Calculated properties

Task: estimate the PBEsol result for In (I4/mmm) (+2% uniaxial strain along [001]).
Answer: volume 26 Å³/atom
Measurements on unstrained In (I4/mmm) find a volume of 26.14 Å³/atom (diffraction).

Q: What does PBEsol give for MoRu2Al6 (Fmmm) (+1% biaxial strain in the (001) plane)?
A: The volume is 14 Å³/atom.

Task: estimate the r²SCAN result for CaRuPb2O6 (R-3) (+1.5% uniaxial strain along [1-100]).
Answer: volume 14 Å³/atom

Q: What does SevenNet-l3i5+D3(BJ) (machine-learned potential) give for C16H8Se3 (P212121)?
A: The volume is 11 Å³/atom.

Q: What does HSE06 give for C4H14Cl2CoN2O6 (P21/c)?
A: The volume is 11 Å³/atom.
As measured, it has a volume of 10.00 Å³/atom (120 K, diffraction).

Q: What does PBEsol give for NiIn5 (Pmma)?
A: The volume is 22 Å³/atom.

Q: What does PET-OMat-S (machine-learned potential) give for TiCo4Ge3 (I4/mmm)?
A: The volume is 12 Å³/atom.

Task: estimate the PBEsol result for CaYCo2Ga (Imm2).
Answer: volume 18 Å³/atom

Q: What does SOGGA give for Y2FeC (Immm) (-0.5% biaxial strain in the (001) plane)?
A: The volume is 20 Å³/atom.

Task: estimate the r²SCAN+rVV10 result for W2MoSe2Te4 (P3m1).
Answer: volume 25 Å³/atom

Task: estimate the rVV10 result for MgMnSi (P4/nmm) (-1.2% uniaxial strain along [001]).
Answer: volume 15 Å³/atom

Task: estimate the SevenNet-0 (machine-learned potential) result for CaNiO2 (P4/mmm) (at 8 GPa).
Answer: volume 11 Å³/atom

Task: estimate the r²SCAN result for 3R-copper aluminum oxide (-2% uniaxial strain along [0001]).
Answer: volume 10 Å³/atom
In the lab, unstrained CuAlO2 (R-3m) shows a volume of 10.04 Å³/atom (diffraction).

Q: What does HSE06 give for BaSCl (C2/m)?
A: The volume is 31 Å³/atom.

Q: What does PBEsol give for ordered Au2Se0.5S0.5 (R-3m)?
A: The volume is 18 Å³/atom.

Task: estimate the PBEsol result for BaSrMg5Hg5 (Pmmm).
Answer: volume 25 Å³/atom